Calculated properties

## PdTeO3 (space group P21/m), +2% biaxial strain in the (001) plane, other dimensions held
r2SCAN+rVV10 results
mean distance to the nearest neighbour: 1.927 Å
shortest distance from Te to its first shell of neighbours: 1.886 Å
longest distance from Te to its first shell of neighbours: 1.960 Å

## orthorhombic zinc metastannate (ZnSnO3) (space group Amm2, orthorhombic)
DFT-r2SCAN results
energy of formation: -1.47 eV per atom

## trigonal magnesium beryllium cadmium telluride (Mg2BeCd3Te6) (space group P3m1, trigonal), -0.5% biaxial strain in the (0001) plane
DFT-HSE06 results
lattice constant a: 4.481 Å
lattice constant c: 22.37 Å
density: 4.954 g/cm³
mean distance to the nearest neighbour: 2.720 Å
shortest distance from Mg to its first shell of neighbours: 2.768 Å
longest distance from Mg to its first shell of neighbours: 2.799 Å

## trigonal cesium potassium sodium arsenide (CsKNaAs) (space group P-3m1, trigonal)
DFT-PBEsol results
remark: without LO-TO splitting
top optical phonon: 161 cm⁻¹

## triclinic PdO2F2 (space group P-1, triclinic), +0.8% biaxial strain in the (100) plane
rev-vdW-DF2 results
volume: 12.9 Å³ per atom

## orthorhombic Fe-Co-Ni-Pt compound FeCo2Ni2Pt (space group Amm2, orthorhombic), Amm2 order with 50% unlike pairs
DFT-PBEsol results
density of states within about 0.4 eV of the Fermi level: 1.085 states/eV per atom
spin polarisation near the Fermi level: -46.78 %
largest spin moment on one atom: 2.693 μB
energy relative to the Cm order: 7.797 meV/atom

## orthorhombic ordered Ge0.5Si0.5O2 (space group Cmmm, orthorhombic)
GW (G₀W₀@PBEsol) results
calculated smallest direct gap: 5.571 eV

## CsInCdCl6 (space group P312), on the lattice of CsGaCdCl6
DFT-PBEsol results
bulk modulus: 23 GPa

## AgInSe2 (space group P42/m), +1% uniaxial strain along [100]
DFT-PBEsol results
volume: 32.0 Å³ per atom
lab value: unstrained AgInSe2 (I-42d): volume 27.00 Å³/atom (diffraction)

## tetragonal UAsTe (space group P4/nmm, tetragonal)
PBEsol+SOC results
density of states within about 0.2 eV of the Fermi level: 1.885 states/eV per atom
largest spin moment on one atom: 1.720 μB
largest orbital moment on one atom, in size: 2.670 μB
lab value: UAsTe (I4/mmm): ordered moment 1.59 μB (for U, at liquid helium temperature, by neutron diffraction)

## tetragonal Ta-Mn-Ni compound Ta5Mn4Ni (space group P4/mmm, tetragonal), +2% biaxial strain in the (001) plane
optB86b-vdW results
density of states within about 0.2 eV of the Fermi level: 0.621 states/eV per atom

## trigonal Co-Ni-Sn compound Co3Ni5Sn4 (space group P3m1, trigonal)
DFT (LDA) results
remark: doubtful
net moment: 0.09 μB per atom